{"compound": "KNaNb₂O₆ (potassium sodium niobate)", "space_group": "Pm", "system": "-1.5% biaxial strain in the (001) plane", "method": "PBEsol", "calculated band gap [eV]": 1.91}
{"compound": "ordered In₀.₅Ga₀.₅N", "space_group": "P4̄m2", "system": "at 15 GPa", "experiment": "In0.5Ga0.5N (alloy, wurtzite, P63mc): band gap 1.75 eV (film, 295 K, optical absorption)", "method": "MGGAC", "calculated band gap [eV]": 1.15}